Formula, Space group, System, Functional, Remark, Result, measured
MoIr₂Al, P4/mmm, on the lattice of MoNi2Al, HSE06, -, lowest zone-center optical phonon frequency (negative if imaginary) 143.0 cm-1, -
Mg₂Mn₂SiGe, Imma, -, rev-vdW-DF2, not the ground state, magnetization M 0.6 Bohr magnetons per atom, -
TiRu₂RhAl₂, Cmmm, +2.4% uniaxial strain along [010], HSE06, without LO-TO splitting, highest phonon wavenumber at q = 0 (without LO–TO splitting) 342 cm-1, -
TaNb2N3, R32, -, PBEsol, -, a-axis length 5.077 Å; lattice parameter c 8.585 Å; D_calc 10.63 g/cm^3; average nearest-neighbour interatomic distance 2.212 Å, -
Ag2TeI6, R-3, -, PET-OMat-S+D3(BJ) (machine-learned potential), without LO-TO splitting, highest phonon wavenumber at q = 0 (without LO–TO splitting) 149 cm-1, -
LaMoN2, P4/mmm, -, PET-OMat-S (machine-learned potential), -, Voigt–Reuss–Hill shear modulus 114.4 GPa; Young's modulus (Voigt–Reuss–Hill average) 282.3 GPa; elastic modulus C11 480.0 GPa; elastic modulus C12 146.7 GPa; elastic modulus C13 80.68 GPa; elastic modulus C33 194.0 GPa, -
thortveitite (Sc₂Si₂O₇), -, +1.2% biaxial strain in the (001) plane, rigid-ion Morse (force field), -, total energy per atom referenced to zero strain 2.343 meV per atom; direction-averaged in-plane stress σip (positive for tension) 2.640 GPa, -
MgIrCuAl, F-43m, -, r2SCAN, -, calculated band gap 0.0 eV, -
Ca₃SbBr₃, Pm-3m, -, r2SCAN, -, orientationally averaged effective hole mass (harmonic average) 0.371 mₑ, -
wurtzite ZnO, P63mc, +3% shear strain between [0001] and [11-20], PET-OMat-S+D3(BJ) (machine-learned potential), -, total energy per atom referenced to zero strain 1.380 meV per atom; τ_shear 1.159 GPa, -
Ga6P2As3Sb, P-4m2, -, PBEsol, -, calculated band gap 0.4 eV, -
AuIn₃As₂Te₂, P-4m2, at 8 GPa, r2SCAN, without LO-TO splitting, highest phonon wavenumber at q = 0 (without LO–TO splitting) 246 cm-1, -
MoN₂, P-6m2, -, MACE-MPA-0+D3(BJ) (machine-learned potential), -, mean atomic volume 9 Å^3/atom, -
Ba₃ZnCdSb₄, Cm, -, PET-OMat-S (machine-learned potential), -, Voigt–Reuss–Hill shear modulus 17.03 GPa; Young's modulus (Voigt–Reuss–Hill average) 42.98 GPa; max. Γ phonon freq. (computed cell) 167.2 cm-1; mixing energy relative to Ba₃Zn₂Sb₄ and Ba₃Cd₂Sb₄ in the C2/m structure 5.206 meV per atom; Poisson's ratio (Voigt–Reuss–Hill average) 0.262; aggregate compressional wave velocity VP 3.061 km s⁻¹, -
CaRuO₄, I4₁/a, -, PBEsol, -, E_f -1.6 eV per atom, -
C40 VSi₂, P6₂22, -, mBEEF, -, mean atomic volume 12 Å^3/atom, volume = 12.82 Å³/atom (diffraction)